{"compound": "TiCo7", "space_group": "Fm-3m", "method": "PBEsol+DMFT", "calculated band-gap energy [eV]": 0.00}
{"compound": "SnNiAu", "space_group": "P-62m, hexagonal", "system": "+1.6% (11-20) biaxial strain, out-of-plane dimension fixed", "method": "HSE06", "calculated band-gap energy [eV]": 0.00}
{"compound": "Cd2Zn2STe3", "space_group": "R3m", "system": "on the lattice of Hg2Zn2STe3", "method": "HLE17", "calculated band-gap energy [eV]": 0.84}
{"compound": "C5H7N3O3", "space_group": "P21/c, monoclinic", "system": "P = 2 GPa", "method": "LDA", "calculated band-gap energy [eV]": 1.87}
{"compound": "SnPb7S6Se2", "space_group": "P2/m, monoclinic", "system": "under biaxial strain of -1.5% in the (100) plane", "method": "HSE06", "calculated band-gap energy [eV]": 0.36}
{"compound": "Mn3V3Sb2", "space_group": "R32, rhombohedral", "method": "MGGAC", "calculated band-gap energy [eV]": 0.00}
{"compound": "Ir6AgPt", "space_group": "P4/mmm, tetragonal", "method": "HSE06", "calculated band-gap energy [eV]": 0.00}
{"compound": "CuSrO2", "space_group": "Cmcm, orthorhombic", "system": "+2% uniaxial deformation along [010], cell otherwise fixed", "method": "r2SCAN+rVV10", "calculated band-gap energy [eV]": 0.00, "observed": "CuSrO2 (Cmcm): optical gap 1.42 eV (roughly, for light polarised along the Cu–O chains, at 300 K, by optical absorption and photoreflectance, on a single crystal)"}
{"compound": "ZnPtRuTi", "space_group": "F-43m, cubic", "method": "HSEsol", "calculated band-gap energy [eV]": 0.00}
{"compound": "Cs2Pb2AsP", "space_group": "R3m", "method": "r2SCAN50", "calculated band-gap energy [eV]": 2.05}
{"compound": "In2CaSe4", "space_group": "P-42m, tetragonal", "method": "B3LYP", "calculated band-gap energy [eV]": 2.20}
{"compound": "CaO2", "space_group": "Pa-3, cubic", "method": "HSE06", "calculated band-gap energy [eV]": 5.76}
{"compound": "Ta2Sn3Te10", "space_group": "P-3m1", "system": "+3% biaxial strain in the (0001) plane", "method": "LDA", "calculated band-gap energy [eV]": 0.00}
{"compound": "Nb2FeTeS5", "space_group": "Cm, monoclinic", "method": "HISS", "calculated band-gap energy [eV]": 0.00}
{"compound": "TiSi4C5", "space_group": "R3m", "method": "mBJ", "calculated band-gap energy [eV]": 1.53}
{"compound": "Hg4CdSe3STe", "space_group": "C2221, orthorhombic", "system": "under biaxial strain of -2% in the (010) plane", "method": "HSE06", "calculated band-gap energy [eV]": 0.00}
{"compound": "Sn2Ca2SeS3", "space_group": "I4/mmm, tetragonal", "method": "HSEsol", "calculated band-gap energy [eV]": 0.00}
{"compound": "K3Ag3SbAs", "space_group": "R3m", "system": "at 3 GPa", "method": "evGW0@PBEsol", "calculated band-gap energy [eV]": 1.51}
{"compound": "HfNa2Cs2Te4", "space_group": "C222, orthorhombic", "method": "PBE0", "calculated band-gap energy [eV]": 3.57}
{"compound": "NiO2", "space_group": "I41/amd, tetragonal", "method": "r2SCAN+rVV10", "calculated band-gap energy [eV]": 0.00}
{"compound": "Ba2MgUO6", "space_group": "Fm-3m", "method": "r2SCANh", "calculated band-gap energy [eV]": 3.32}
{"compound": "Ni13Pd2", "space_group": "P-1, triclinic", "method": "HSE06", "calculated band-gap energy [eV]": 0.00}
{"compound": "Pt2Cr", "space_group": "Immm, orthorhombic", "system": "using the NbPt2 cell parameters", "method": "SOGGA", "calculated band-gap energy [eV]": 0.00}
{"compound": "HfMo2N2", "space_group": "Immm", "method": "LDA", "calculated band-gap energy [eV]": 0.00}
{"compound": "Zr2IrCo", "space_group": "R-3m", "method": "HSE06", "calculated band-gap energy [eV]": 0.00}
{"compound": "LuPO4", "space_group": "I41/amd, tetragonal", "system": "using the LuSbO4 cell parameters", "method": "HSE06", "calculated band-gap energy [eV]": 5.90}
{"compound": "GaLuB2O6", "space_group": "R-3, rhombohedral", "method": "HSE06", "calculated band-gap energy [eV]": 6.86}
{"compound": "Zn2Hg2MgTe5", "space_group": "F222, orthorhombic", "method": "M06-HF", "calculated band-gap energy [eV]": 5.81}
{"compound": "Mn2GeCl6", "space_group": "C2/m", "system": "spins parallel", "method": "OFR2", "calculated band-gap energy [eV]": 2.33}
{"compound": "CoC4N2H4F2", "space_group": "Cmmm", "method": "r2SCAN+rVV10", "remark": "not the ground state", "calculated band-gap energy [eV]": 0.61}
{"compound": "InGa3PAs2Sb", "space_group": "P1", "method": "HSE12s", "calculated band-gap energy [eV]": 0.98}
{"compound": "CsH5P2O8", "space_group": "P-1, triclinic", "system": "under biaxial strain of +3% in the (100) plane", "method": "PBEsol0", "calculated band-gap energy [eV]": 8.25}